DFT results

Ba2WMoO8 (barium tungsten molybdenum oxide) (space group I-4), chlorine substitutional on oxygen (next to 1 W), 1/16 substitution
functional: hybrid DFT (HSE06)
calculated largest energy gap near the Fermi level: 3.419 eV
calculated HOMO-LUMO gap: 1.528 eV
net spin magnetisation per cell: 1 μB

SScSe (space group P-1), neutral selenium vacancy, 36 atoms per supercell
functional: r²SCAN+D3(BJ)
calculated largest energy gap near the Fermi level: 1.292 eV
calculated HOMO-LUMO gap: 1.292 eV

orthorhombic CuGeO3 (space group Pmma), N substituting for O (3-fold site), 1 in 18
functional: N12
remark: not the ground state; doubtful
calculated largest energy gap near the Fermi level: 0.355 eV
experiment: undoped CuGeO3 (Pmma): optical gap 3.5 eV (roughly, at an unstated temperature, from the absorption edge)

CdHg6Te7 (space group P1), neutral Hg interstitial, 28-atom cell
functional: hybrid DFT (HSE06)
calculated largest energy gap near the Fermi level: 0.277 eV
calculated HOMO-LUMO gap: 0.277 eV

Mg3CdS4 (magnesium cadmium sulfide) (space group P-43m)
functional: DD-r²SCANH
calculated largest energy gap near the Fermi level: 4.729 eV
calculated HOMO-LUMO gap: 4.729 eV

In2S2Se2Zn (space group P1), iodine substitutional on selenium (site 2 of 2), 1/10 substitution
functional: r²SCAN+D4
calculated largest energy gap near the Fermi level: 1.627 eV
calculated HOMO-LUMO gap: 0.000 eV

CaTiN2 (calcium titanium nitride) (space group Pmmn), silicon substitutional on nitrogen (6-fold site), 1/16 substitution
functional: hybrid DFT (HSE06)
remark: doubtful: a hybrid seldom loses a moment, so this one has probably kept a false state from its start
calculated largest energy gap near the Fermi level: 0.370 eV
calculated HOMO-LUMO gap: 0.000 eV
net spin magnetisation per cell: 0.000 μB
maximum local spin moment: 0.001 μB

potassium metatantalate (space group C2/m)
functional: hybrid DFT (HSE06)
calculated largest energy gap near the Fermi level: 5.133 eV
calculated HOMO-LUMO gap: 5.133 eV
experiment: KTaO3 (perovskite, Pm-3m): band gap 3.5 eV